We ran GFN1-xTB (tight binding) on AlB3N4 (C2/m) (at 2 GPa) (remark: doubtful: it relaxed to a cell whose proportions differ from the given one's by over 8%) and found that its mean atomic volume is 10 Å³ per atom.
We ran PBEsol on Ta₂NbRu₃ (P4/mmm, tetragonal) and found that its lowest ω_opt(Γ) (< 0 if imaginary) is 67.65 1/cm.
We ran MACE-MPA-0+D3(BJ) (machine-learned potential) on AgAlPt₃O₈ (R3m, rhombohedral) and found that its mean atomic volume is 12 Å³ per atom.
Measurements on CdZnSe2 (alloy, F-43m) find a band gap of 2.1 eV (experimental value quoted from Adachi's 2009 compilation). When CdZnSe₂ (P3m1, trigonal) is calculated with PBE0@PBE, the calculated minimum vertical band gap is 2.343 eV.
We ran PET-MAD-S 1.6 (machine-learned potential) on Na3F2Cl (C2/m) and found that its compression modulus is 37 GPa.
When WMo₃S₃Se₅ (P3m1, trigonal) (strained +3% in shear between [0001] and [11̄00]) is calculated with r²SCAN, the average electron effective mass is 0.60 m₀.
When fcc Ga is calculated with PBE, the N(E) within ~0.2 eV of E_F is 0.417 states/eV per atom.
When Cd₃ZnS₂Se₂ (Pm, monoclinic) (ε_biax = -2.4% in the (001) plane) is calculated with HSE06@PBE, the calculated bandgap energy is 1.8 eV.
We ran PBE on In₃Al₂As₅ (R3m, rhombohedral) and found that its mean atomic volume is 27 Å³ per atom.
When Rb₂PdBr₄ (P4/mmm, tetragonal) (in the K₂PdBr₄ lattice) is calculated with PBEsol (remark: doubtful), the average high-frequency dielectric constant is 3.305 and the long-wavelength refractive index n_∞ averaged over polarisation directions is 1.818.
When HfZr₃Si₄ (Pmm2, orthorhombic) (in the HfTi₃Si₄ lattice) is calculated with LDA, the calculated bandgap energy is 0.0 eV.
When HfZrGe₂O₈ (I4̄, tetragonal) is calculated with LDA, the calculated minimum vertical band gap is 3.826 eV.
In the lab, unstrained YMnO3 (hexagonal, P63cm) shows a density of 5.14 g/cm³ (single crystal). When paraelectric hexagonal YMnO3 (P63/mmc) (+1% biaxial strain in the (10-10) plane) is calculated with PBE, the lattice constant c is 11.45 Å, the D_calc is 4.956 g/cm³, the minimum first-shell distance around Mn is 1.898 Å and the ε_⊥ (normal to the (101̄0) plane) is -1.131 %.
We ran PBE on PdNi₂Si₆ (I4/mmm, tetragonal) (pressurized to 4.5 GPa) and found that its calculated bandgap energy is 0.0 eV.
We ran PBEsol on LiCrPO₄ (I4̄, tetragonal) (remark: doubtful) and found that its directionally averaged hole effective mass (harmonic mean) is 6.401 m₀ and its maximum local spin moment is 3.582 Bohr magnetons.
In the lab, unstrained FeAl (Pm-3m) shows a volume of 12.32 Å³/atom (diffraction). When FeAl (Pm3̄m, cubic) (ε_biax = +1.6% in the (001) plane) is calculated with revPBE, the mean atomic volume is 12 Å³ per atom.
We ran PBEsol on heazlewoodite-type Ni₃Se₂ (ε_biax = -0.5% in the (0001) plane) and found that its N(E) within ~0.2 eV of E_F is 0.402 states/eV per atom, its strain energy is 0.707 meV atom⁻¹ and its average in-plane normal stress (+ tensile, − compressive) is -1.410 GPa.
Measurements on LiMnO2 (Pmmn) at ambient pressure find a volume of 9.24 Å³/atom (diffraction). When LiMnO₂ (P2/c, monoclinic) (pressurized to 6 GPa) is calculated with PBE, the mean atomic volume is 9 Å³ per atom.
When SiGe (C2/m) (+0.75% biaxial strain in the (100) plane) is calculated with Tersoff (force field), the strain energy is 1.397 meV atom⁻¹ and the average in-plane normal stress (+ tensile, − compressive) is 1.388 GPa.
When Zr6NiZn (Pm-3) (-1.6% uniaxial strain along [111]) is calculated with PBEsol, the a is 5.374 Å, the D_calc is 7.185 g/cm³, the ⟨d_NN⟩ is 2.729 Å, the minimum first-shell distance around Zn is 2.992 Å, the maximum first-shell Zn–neighbour separation r_max is 3.034 Å and the average Poisson strain is 0.827 %.
We ran PBE on InGaO₃ (Cm, monoclinic) and found that its average electron effective mass is 0.18 m₀.
We ran PBEsol on AcN (P6₃mc, hexagonal) (ε_biax = +1.5% in the (0001) plane) (remark: without LO-TO splitting) and found that its maximum zone-center phonon frequency (no LO-TO splitting) is 358 1/cm.
We ran MACE-MPA-0 (machine-learned potential) on CoPd (P3m1) (+0.75% uniaxial strain along [1-100]) and found that its mean atomic volume is 13 Å³ per atom.
We ran PBEsol0 on Cd₅SnS₅Se (P3m1, trigonal) (pressurized to 0.5 GPa) and found that its calculated minimum vertical band gap is 2.141 eV.
We ran PBEsol0 on ZnTiO₂Cl₂ (Pmm2, orthorhombic) and found that its calculated bandgap energy is 4.2 eV.
Experimentally, ThAu2 (P6/mmm) has a volume of 22.06 Å³/atom (diffraction). When ThAu₂ (P6/mmm, hexagonal) is calculated with LDA, the mean atomic volume is 21 Å³ per atom.
When MnNiZn₂Te₄ (Pmm2, orthorhombic) (ε_biax = -2% in the (001) plane) is calculated with PBEsol (remark: doubtful), the maximum local spin moment is 3.884 Bohr magnetons.
When In₂Al₂N₃P (Pmm2, orthorhombic) (+3% [100] uniaxial strain, lateral dimensions fixed) is calculated with LDA, the N(E) within ~0.2 eV of E_F is 0.067 states/eV per atom, the strain energy is 9.140 meV atom⁻¹ and the stress along the uniaxial loading direction (positive for tension) is 6.753 GPa.
When Li₃Sb (Fm3̄m, cubic) is calculated with rVV10, the compression modulus is 32 GPa.
We ran EAM (force field) on Mg₇Ta (Fm3̄m, cubic) and found that its lowest ω_opt(Γ) (< 0 if imaginary) is 86.20 1/cm.
When Ag₂GeO₃ (Cmc2₁, orthorhombic) is calculated with PBE (remark: doubtful), the N(E) within ~0.4 eV of E_F is 0.074 states/eV per atom.
We ran SCAN on a 2D form of BiGaSe₂Te (remark: doubtful) and found that its electron affinity χ is 5.4 eV.